Calculated properties

CaYSi₂ (Amm2) by DFT (PBEsol) => phonon-limited resistivity at 300 K along the best direction 15.41 μΩ cm, ratio of the highest to the lowest resistivity by direction 8.82, phonon-limited resistivity at 77 K by Ziman's formula 3.61 μΩ cm, rise of the phonon-limited resistivity with temperature at 300 K 0.39 % per K, Drude lifetime of the electrons at 300 K 14.5 fs, plasma energy in PBEsol 3.23 eV
LiBiO₂ (C2/c) by DFT (r2SCAN) => volume 15 Å³/atom; vs experimental value: LiBiO2 (Ibam): volume = 14.51 Å³/atom (diffraction)
Tl₂HgGeS₄ (I-42m) by DFT (r2SCAN) => volume 25 Å³/atom
Zr₆ReBi₂ (P-62m) by linear response in PBEsol => electron-phonon coupling λ 1.70
Rb₂Ti₆O₁₃ (C2/m) by hybrid DFT (HSE06) => volume 13 Å³/atom
Ba₂TiO₄ (C2/m) by DFT (PBEsol) => formation energy -3.1 eV/atom; vs experimental value: Ba2TiO4 (P21/c): formation enthalpy = -538 kcal/mol (298 K)
Na₆MgCH₄I₈ (Imm2) by DFT (r2SCAN) => net magnetic moment 0.0 μB/atom
CdIn₂SiP₄ (I-42m) by DFT (r2SCAN) => formation energy -0.3 eV/atom
LiB (P6₃/mmc) by r2SCAN+rVV10 => volume 11 Å³/atom
PbSiP (P-3m1) by r2SCAN, from the Fermi surface => mean plasma frequency 4.13 eV
TlPb2SbTe4 (Cmmm) by r2SCAN+rVV10 => volume 34 Å³/atom
Rb₃Na₅Ti₄O₁₂ (P2) by r2SCAN+rVV10 => net magnetic moment 0.0 μB/atom
LiMoN₂H₃ (P-6m2) by vdW-DF3-opt2 => net magnetic moment 0.0 μB/atom
Li₂TbAl (Fm-3m), temperature: 300, doping: 20 by a constant relaxation time in PBEsol with spin-orbit coupling => Seebeck coefficient with 10²⁰ electrons per cm³ at 300 K from the bands alone -11 μV/K, Seebeck coefficient with 10²⁰ holes per cm³ at 300 K from the bands alone -10 μV/K
K₃NaAu₂As₂ (C2/m) by hybrid DFT (HSE06) => calculated band gap 1.3 eV
AuScGeTe3 (R3m) by r2SCAN+rVV10 (remark: without LO-TO splitting) => highest zone-center phonon frequency 242 cm-1
SrCa₂Bi₂ (P-3m1) by r2SCAN+rVV10 => volume 38 Å³/atom
Na₄SbH (Cmc2₁) by DFT (r2SCAN) => calculated Kane energy of the transition across the least direct gap 1.61 eV, calculated height of the onset of absorption above the band gap 0.33 eV
Bi₂BrF₇ (Cm) by r2SCAN+rVV10 => density 6.86 g/cm³, energy above competing phases 104 meV/atom, cohesive energy 3.44 eV/atom
Nd₂Ti₂O₇ (P2₁) by DFT (r2SCAN) (remark: without LO-TO splitting) => highest zone-center phonon frequency 814 cm-1
Hf₃SbTe₃ (P6₃/m) by DFT (PBEsol) => spin polarisation of the current, negative for the minority spin 0.0 %, ratio of the highest to the lowest plasma frequency 1.53
PtZnAl (F-43m) by DFT (r2SCAN) => density 9.32 g/cm³, energy above competing phases 117 meV/atom, cohesive energy 4.26 eV/atom, states at Fermi level 0.38 per eV per atom
KTlZr₂Te₄ (R-3m) by DFT (r2SCAN) => volume 32 Å³/atom
MoTc2Al (Fm-3m) by DFT (PBEsol) => logarithmic mean energy of the phonons that couple 20.3 meV, London penetration depth without defects 46 nm, coherence length without defects 281 nm, spread of the superconducting gap over the Fermi surface 96 %, product of λ and the phonons' mean square energy 243 meV²
Ag₄CuI₄Br (I-4) by DFT (r2SCAN) => electronic permittivity by r2SCAN 4.86
YbBC (P-6m2) by r2SCAN+rVV10 => density 10.80 g/cm³, energy above competing phases 99 meV/atom, cohesive energy 5.85 eV/atom, states at Fermi level 0.48 per eV per atom
RbLiTe (P4/nmm), temperature: 300 by Boltzmann equation in PET-MAD, on a structure that the potential relaxed and DFT didn't => mean lattice thermal conductivity at 300 K by the Boltzmann equation in a learned potential 2.19 W/(m K), lattice thermal conductivity in its best direction at 300 K by the Boltzmann equation in a learned potential 2.64 W/(m K), lattice thermal conductivity in its worst direction at 300 K by the Boltzmann equation in a learned potential 1.28 W/(m K), ratio of the best direction's lattice thermal conductivity to the worst's at 300 K by the Boltzmann equation in a learned potential 2.07, mean lattice thermal conductivity with one isotope of each element at 300 K by the Boltzmann equation in a learned potential 2.23 W/(m K), mean width of the phonons, as a share of their frequency, at 300 K by the Boltzmann equation in a learned potential 3.2 %
KBa2Bi3O9 (P-3m1) by DFT (r2SCAN) => ratio of the second-greatest to the greatest of the three principal plasma energies 0.88, mean ε2 of the transitions between bands from 800 to 2500 nm 1.5, mean absorption of a small sphere in water from 700 to 1350 nm 42.2 μm² per μm³, mean absorption of a small sphere in water from 400 to 700 nm 8.1 μm² per μm³
Mg₂ThSiN₄ (I-42m) by PBEsol, harmonic => lowest optical phonon at Γ (negative if imaginary) by PBEsol 123 cm⁻¹, highest phonon at Γ without the LO shift by PBEsol 744 cm⁻¹, lowest phonon among the waves that double the cell (negative if imaginary) by PBEsol 22 cm⁻¹, most imaginary phonon (negative, or 0 if there is none) by PBEsol 0 cm⁻¹, top of the phonon spectrum by PBEsol 859 cm⁻¹, mean phonon frequency by PBEsol 406 cm⁻¹
PbVS₂ (P6₃/mmc) by DFT (r2SCAN) => largest atomic moment 0.99 μB, magnetisation 0.00 T, size of the spin polarisation at Fermi level 0.0 %, lead of parallel spins over the best other order -49 meV per magnetic atom
Li₂Zn₂Se₃ (R-3m) by HSE06+D3 => formation energy -1.0 eV/atom
HfBeB (Pmmm) by PBEsol with the coupling to phonons => Sommerfeld coefficient γ 4.39 mJ/(mol K²)